Calculated properties

According to GGA-PBEsol, monoclinic ScIn$_3$N$_4$ (Cm) (under biaxial strain of +1.6% in the (001) plane) has an average electron effective mass of 0.11 m_e.

At the HSEsol level, tetragonal GST-124 (I$\bar{4}$m2) shows a calculated energy band gap of 0.0 eV.

At the MACE-MPA-0 (machine-learned potential) level, KZn4AsO3 (P-6m2) shows a VRH shear modulus G of 25.19 GPa, a Young's modulus E in the Hill approximation of 66.29 GPa, an elastic tensor component C$_{11}$ of 128.9 GPa, an elastic tensor component C$_{12}$ of 61.17 GPa, an elastic tensor component C$_{13}$ of 26.67 GPa and an elastic tensor component C$_{33}$ of 80.58 GPa.

At the GGA-PBEsol level, triclinic calcium dicarbide (P$\bar{1}$) (P$\bar{1}$ configuration 2 prior to optimization) shows a D$_{calc}$ of 2.252 g/cm3, an average nearest-neighbour interatomic distance of 1.689 Å, a unit cell dimension a of 3.789 Å and a lattice parameter b of 3.926 Å. In experiments on CaC2 (tetragonal, I4/mmm), the density is 2.2 g/cm³.

At the GGA-PBEsol level, CdHg2Zn3O6 (Cm) (-1.5% biaxial strain in the (100) plane) shows a unit cell dimension a of 19.01 Å, a lattice parameter b of 3.299 Å, a unit-cell parameter c of 5.335 Å, a D$_{calc}$ of 7.996 g/cm3, an average nearest-neighbour interatomic distance of 2.032 Å and a shortest Cd–neighbor distance in the first coordination shell of 2.154 Å.

According to BLYP, trigonal TiSi$_2$TaC$_4$ (P3m1) (under biaxial strain of +0.8% in the (11$\bar{2}$0) plane) has a DOS near E$_F$ (about ±0.2 eV) of 0.304 states/eV per atom.

According to GGA-PBE, orthorhombic TiZr$_2$O$_6$ (Immm) has a volume per atom of 11 Å^3/atom.

According to GGA-PBEsol, zinc-blende MnN (F-43m) (-2% biaxial strain in the (110) plane) (remark: without LO-TO splitting) has a top zone-centre optical mode of 586 cm^-1.

According to GGA-PBE, BaSrHf2O6 (Fm-3m) (remark: doubtful) has a harmonic mean of the directional hole effective masses of 1.169 m_e.

At the GGA-PBEsol level, orthorhombic lanthanum scandium oxide (uniaxial [100] strain of +1.5%) shows a volume per atom of 13 Å^3/atom. In experiments on unstrained LaScO3 (Pnma), the volume is 13.31 Å³/atom (diffraction).

At the HSE06@PBE level, Pb2SSe (R-3m) shows a calculated energy band gap of 0.6 eV. Experiment gives PbS0.5Se0.5 (alloy, Fm-3m) a band gap of 0.33 eV (300 K).

At the rev-vdW-DF2 level, AlB3N2P2 (Cm) shows an average electron effective mass of 0.46 m_e.